First-principles data

1. Na4IrO4 (I4/m): DFT (r2SCAN) largest local magnetic moment (spin contribution) 0.453 μ_B
2. Al₂AsGaP₂(010) surface (Imm2), 5.9 Å thick layer: PBE+D3(BJ) ionization potential 5.2 eV
3. HfMo₂Si₆ (C222): PET-OMAD-S (machine-learned potential) volume 14 Å³/atom
4. Al₂Ru (I4/mmm), manganese on the ruthenium site, sublattice concentration 1/9: MACE-MPA-0 (machine-learned potential) substitution energy 1.2 eV
5. HfZrTiN3 (P3m1), Bi substituting for Ti, 1 in 4: PET-OMat-S (machine-learned potential) substitution energy 7.6 eV
6. SSb₂Te₂ (R3m): DFT (LDA) (remark: doubtful: it includes the strain energy of another functional's geometry) ΔHf -0.2 eV/atom
7. orthorhombic tin(II) selenide (Pnma): HSE06@PBE calculated smallest direct gap 1.148 eV; vs experiment: smallest direct gap = 1.06 eV (orthorhombic layered, single crystal, 300 K, spectroscopic ellipsometry)
8. ordered Hf₀.₅Zr₀.₅GeO₄ (I4̄), antimony on the germanium site (site 2 of 2), sublattice concentration 1/4: DFT-PBE M_tot per cell 0.998 μ_B, largest local magnetic moment (spin contribution) 0.128 μ_B
9. FePtNi6 (Fm-3m), Cu substituting for Fe, 1 in 4: DFT (r2SCAN) DOS within ~0.4 eV of EF 0.843 states/eV per atom, spin polarization ratio near the Fermi energy -61.59 %, M_tot per cell 26.83 μ_B, largest local magnetic moment (spin contribution) 3.228 μ_B
10. ordered Hf₀.₂₅Ti₀.₅Zr₀.₂₅O₂ (P422): DFT-PBE (remark: doubtful: it includes the strain energy of another functional's geometry) ΔHf -3.2 eV/atom
11. ordered Sn₀.₅Ge₀.₅(101̄0) surface (P3̄m1), 11.1 Å slab, dangling bonds saturated with H: r2SCAN+D3(BJ) (remark: doubtful) DOS within ~0.2 eV of EF 0.051 states/eV per atom
12. HInO2 (Pmn21), neutral H vacancy, 32-atom cell, from the pure elements: SevenNet-l3i5+D3(BJ) (machine-learned potential) defect formation enthalpy ΔHf 3.0 eV